As measured, Mg2Si (Fm-3m) has a formation enthalpy of -67 kJ/mol.
Q: What does hybrid DFT (HSE06) give for cubic Mg2Si?
A: The formation energy is -0.19 eV/atom.

Task: estimate the r2SCAN+D4 result for Te2Se in P63mc, no. 186.
Answer: volume 30.7 A^3/atom

Task: estimate the DFT (r2SCAN) result for Li3Pd3Tl2 in R3m, no. 160.
Answer: D_calc 9.49 g/cm³, decomposition energy ΔE_d (compound minus competing phases) 8 meV per atom, atomisation energy per atom 3.04 eV/atom and Fermi-level density of states 0.34 per eV per atom

Task: estimate the B3LYP result for SrCu7P8N16 in I-4, no. 82.
Answer: D_calc 4.96 g/cm³ and decomposition energy ΔE_d (compound minus competing phases) 256 meV per atom

Q: What does DFT (r2SCAN) give for Hf2MoSi2 in P4/mbm?
A: The elongation of the Wulff shape is 1, the flatness of the equilibrium crystal habit is 1.01, the average surface energy of the equilibrium crystal shape is 2.34 J/m², the E_form (5 nm NP) is -0.508 eV/atom and the particle sphericity from the Wulff construction is 0.96.

Task: estimate the DD-r2SCANH with spin-orbit coupling result for AgIrS2 in R-3m, no. 166.
Answer: excess of the smallest direct bandgap over the fundamental bandgap at the DD-r2SCANH level 0.26 eV

Q: What does DFT (r2SCAN) give for the (11-20) ferroelectric LiNbO3 surface in R3c, no. 161?
A: The surface energy σ is 1.19 J/m².

Task: estimate the r2SCAN+rVV10 result for the (110) chalcopyrite BeGeAs2 surface.
Answer: semilocal electron affinity χ = E_vac − E_C 4.32 eV and semilocal IP 5.20 eV

Task: estimate the r2SCAN+rVV10 result for Li2TeCl6 in P-31m, no. 162.
Answer: D_calc 2.84 g/cm³, decomposition energy ΔE_d (compound minus competing phases) 8 meV per atom and atomisation energy per atom 2.88 eV/atom

Task: estimate the r2SCAN, against HSE06's band edges result for a Pd_Cu center in Cu3In2GaSe6 in C2, no. 5.
Answer: acceptor ionisation energy (E_A − E_V) 0.91 eV and depth ΔE of the deepest defect level from the closer of E_c and E_v 0.04 eV

Q: What does r2SCAN+rVV10 give for the (201) Ca2Au2Bi surface in P4/mbm, no. 127?
A: The surface energy σ is 0.79 J/m².

Q: What does r2SCAN+rVV10 give for the (101) MgB4 surface in Pnma, no. 62?
A: The surface energy σ is 2.29 J/m².

Task: estimate the r2SCAN+rVV10 result for Mg4HgS5 in R3m.
Answer: volume 23.1 A^3/atom

Task: estimate the hybrid DFT (HSE06) result for Ba16FeGe15Si16 in R3, no. 146.
Answer: calculated bandgap energy 0.47 eV

Q: What does r2SCAN+rVV10 give for InBr in Cmcm, no. 63?
A: The modulus of rigidity (G) is 10 GPa and the Young's modulus (Y) is 25 GPa.

Task: estimate the DFT (r2SCAN) result for GaAl2P3 in Cc.
Answer: calculated bandgap energy 1.91 eV

Task: estimate the hybrid DFT (HSE06) result for HfTi3O8 in P-1, no. 2.
Answer: calculated bandgap energy 4.06 eV

Q: What does DFT (r2SCAN) give for PdAg6 in R-3m, no. 166?
A: The volume is 17.0 A^3/atom.

Q: What does DFT (r2SCAN) give for the (11-22) SrTa4O11 surface in P6322, no. 182?
A: The surface energy σ is 1.27 J/m².

Task: estimate the a learned potential, on a structure that the potential relaxed and DFT didn't result for IrB2 in C2/m, no. 12.
Answer: equilibrium volume V_0 from ML force field relaxation only (no DFT relaxation) 9.43 A^3/atom, formation energy from a machine-learning potential on its own relaxed structure without DFT relaxation 0.177 eV/atom and energy relative to competing phases from a machine-learning potential, on a geometry optimized with the potential but not with DFT 318 meV per atom

Q: What does DFT (r2SCAN) give for TaS in P-6m2, no. 187?
A: The modulus of rigidity (G) is 104 GPa and the Young's modulus (Y) is 269 GPa.

Task: estimate the HSE06 with spin-orbit coupling result for InSiSe3 in P-31m, no. 162.
Answer: E_g,dir − E_g (HSE06+SOC) 0.25 eV and spin–orbit lowering of the HSE06 gap E_g 0.01 eV

Task: estimate the HSEsol result for Sr3Ga2O6 in R3, no. 146.
Answer: calculated bandgap energy 4.56 eV

In the lab, HfO2 (phase not stated) shows a band gap of 5.6 eV (approximate, gate dielectric).
Q: What does B3LYP give for rutile HfO2 in P42/mnm, no. 136?
A: The calculated bandgap energy is 5.85 eV.